Computed values

Task: estimate the PET-OMAD-S (machine-learned potential) result for GeTeSe4 in Cmmm (at 6 GPa).
Answer: average volume per atom 24 Å3/atom

Task: estimate the PBE result for AlIn2P2Sb in I-4m2 (lattice fixed to that of In2AlAs2Sb) (remark: without LO-TO splitting).
Answer: maximum zone-center phonon frequency (no LO-TO splitting) 338 cm^-1

Task: estimate the PBE result for SnGe6Pb in Pm (biaxially strained by -1% in the (100) plane).
Answer: average volume per atom 27 Å3/atom

Q: What does PBEsol give for Nb3Hf2N5 in R-3m (under an applied pressure of 20 GPa)?
A: The average volume per atom is 10 Å3/atom.

Task: estimate the PBEsol result for HfZnCu2S4 in I-4 (ε_[110] = -1%, uniaxial).
Answer: strain energy per atom 0.376 meV per atom and applied uniaxial stress (σ > 0 for tension) -0.581 GPa

Task: estimate the PBE result for PbSnCs2Cl6 in P4/mmm (biaxially strained by -2% in the (001) plane).
Answer: electron band mass 0.21 m_e

Q: What does PBE give for Ni2Hf2GeSi3 in Pm (ε_[100] = +1%, uniaxial)?
A: The near-Fermi-level density of states (DOS, window half-width ≈ 0.2 eV) is 0.495 states/eV per atom, the strain energy per atom is 0.759 meV per atom and the applied uniaxial stress (σ > 0 for tension) is 1.181 GPa.

Q: What does PBE+D3(BJ) give for SnSSe in P3m1?
A: The length of lattice vector a is 3.746 angstrom, the c is 23.73 angstrom, the ρ is 5.292 g/cm3, the average distance from each atom to its closest neighbor is 2.646 angstrom, the minimum distance from Sn to its nearest neighbors is 2.600 angstrom and the largest Sn–ligand distance in the first coordination shell is 2.706 angstrom.

Q: What does PBEsol give for GeTi3O8 in Cmmm (remark: without LO-TO splitting)?
A: The maximum zone-center phonon frequency (no LO-TO splitting) is 795 cm^-1.

Q: What does rev-vdW-DF2 give for ordered W0.5Mo0.5S2 in P-6m2?
A: The ρ is 6.305 g/cm3, the average distance from each atom to its closest neighbor is 2.413 angstrom, the length of lattice vector a is 3.169 angstrom, the c is 12.36 angstrom and the mean distance between the molybdenum site and the 6 closest atoms is 2.410 angstrom.

Q: What does PBEsol give for TiLa2SrO6 in R32?
A: The formation enthalpy is -3.0 eV atom⁻¹.

Task: estimate the PBEsol result for Bi2NiCoIn2 in R3m (uniaxial strain ∥ [0001]: +2.25%, transverse dimensions constant).
Answer: average distance from each atom to its closest neighbor 2.685 angstrom, minimum distance from Ni to its nearest neighbors 2.680 angstrom and largest Ni–ligand distance in the first coordination shell 3.033 angstrom

Task: estimate the RPBE result for Ni6FeMn in Cmmm (biaxially strained by +3% in the (001) plane).
Answer: magnetization M 1.3 μB per atom

Task: estimate the MACE-MPA-0 (machine-learned potential) result for Zn2Cd2MgO5 in R3m.
Answer: formation enthalpy -1.6 eV atom⁻¹

Q: What does PET-OMAD-S (machine-learned potential) give for GaIr2As in P-6m2 (remark: without LO-TO splitting)?
A: The maximum zone-center phonon frequency (no LO-TO splitting) is 225 cm^-1.

Q: What does PET-OMAD-S (machine-learned potential) give for tungsten phosphide (WP) in P-6m2?
A: The G_VRH is 124.5 GPa, the Young's modulus (Voigt–Reuss–Hill average) is 319.2 GPa, the elastic stiffness coefficient c11 is 331.1 GPa, the elastic stiffness coefficient c12 is 138.6 GPa, the elastic stiffness coefficient c13 is 217.5 GPa and the elastic stiffness coefficient c33 is 481.9 GPa.

Q: What does PBE give for InCuCo2 in P3m1?
A: The formation enthalpy is 0.4 eV atom⁻¹.

Task: estimate the PBEsol result for NiMoV2Si2 in R3m.
Answer: average volume per atom 14 Å3/atom

Q: What does MACE-MPA-0 (machine-learned potential) give for Ni2Co2Ti3Si5 in Pmm2?
A: The average volume per atom is 14 Å3/atom.

Task: estimate the HSE06@PBE result for In2PAs in P3m1 (-1.5% uniaxial strain along [0001]).
Answer: calculated minimum direct band gap 0.886 eV

Q: What does PET-MAD-S 1.6 (machine-learned potential) give for ordered Sc0.6In0.4N in I4/mmm (biaxially strained by +1.5% in the (001) plane) (remark: without LO-TO splitting)?
A: The maximum zone-center phonon frequency (no LO-TO splitting) is 637 cm^-1.

Task: estimate the PBEsol result for bcc cobalt.
Answer: average volume per atom 11 Å3/atom
In the lab, Co (Fm-3m) shows a volume of 11.13 Å³/atom (diffraction).

Q: What does SevenNet-0 (machine-learned potential) give for MgZnSi2O6 in C2/c?
A: The formation enthalpy is -2.5 eV atom⁻¹.

Task: estimate the rev-vdW-DF2 result for WMo3Te8 in Pmm2 (+0.8% biaxial strain in the (010) plane).
Answer: orientationally averaged effective hole mass (harmonic average) 1.401 m_e, strain energy per atom 1.421 meV per atom and ⟨σ∥⟩ (tension positive) 1.173 GPa